Computed values

* intermetallic Rh₅Cu (space group P4/mmm, tetragonal), (110) face, film thickness 7.6 Å: r2SCAN+SOC calculated energy band gap 0.00 eV
* hafnium tungsten oxide (HfWO₄) (space group I4₁md, tetragonal), (110) face, film thickness 9.6 Å: DFT (LDA) ionisation energy 4.60 eV
* Sb₄Te₃ (space group R-3m, rhombohedral), Pd_{Sb} (6-fold site), substitution level 1/16: DFT-r2SCAN energy of substitution 0.08 eV
* Pd2Ga2Al (space group P-3m1), (0001) surface, 10.3 Å film: optPBE-vdW DOS within ~0.2 eV of E_F 0.335 states/eV per atom
* ordered HfS₀.₂Se₁.₈ (space group P3m1, trigonal), Se_{S}⁰, 60 atoms per supercell: HSE06+D3(BJ) calculated largest gap near E_F 1.126 eV, calculated ε(lowest unoccupied) − ε(highest occupied) 1.126 eV
* intermetallic TaCo₂Cu (space group P4/mmm, tetragonal), Cu_{Co}⁰, 32 atoms per supercell, pure elements as reference: DFT-r2SCAN formation enthalpy 1.09 eV
* lithium ruthenium oxide (LiRuO₃) (space group C2/m, monoclinic): TPSS DOS within ~0.4 eV of E_F 0.468 states/eV per atom
* AlGaMgSe₂TeS (space group P1, triclinic): DFT-PBEsol bulk modulus B_0 35 GPa
* intermetallic Au₆Zn₈Sn (space group R-3, rhombohedral): DFT (LDA) DOS within ~0.4 eV of E_F 0.249 states/eV per atom
* intermetallic MoIr₅ (space group C2/m, monoclinic): DFT-PBEsol Debye temperature Θ_D from the average sound velocity 459.1 K
* titanium vanadium arsenide (TiVAs) (space group P4/nmm, tetragonal), (100) face, film thickness 5.3 Å: vdW-DF2 (remark: doubtful: it includes the strain energy of another functional's geometry) surface energy per unit area 1.57 J m-2
* Ca3YAu4 (space group Im-3m), neutral O interstitial, 32-atom cell, from the pure elements: BEEF-vdW (remark: doubtful: it includes the strain energy of another functional's geometry) formation enthalpy -3.14 eV
* intermetallic RuNi₆Zn (space group P4/mmm, tetragonal), V_{Ru}⁰, 32 atoms per supercell: PBEsol+DMFT long-time d-shell moment in the paramagnet (maximum over sites) 0.443 Bohr magnetons, largest unscreened (instantaneous) d-shell local moment 1.582 Bohr magnetons
* C40 TiSi₂ (space group P6₂22, hexagonal): DFT-PBEsol cell volume per atom 13.8 Å3/atom; vs measured: TiSi2 (Fddd): volume = 14.14 Å³/atom (diffraction)
* zinc-blende AlP: DFT-r2SCAN longitudinal wave velocity of the polycrystalline aggregate 8.251 km/s, v_t (polycrystal) 4.695 km/s, Debye temperature Θ_D from the average sound velocity 567.2 K; vs measured: Debye temperature = 687 K (300 K)
* intermetallic La₄Ag₃Sn (space group I4/mmm, tetragonal), (100) face, film thickness 8.1 Å: DFT-PBEsol surface energy per unit area 0.84 J m-2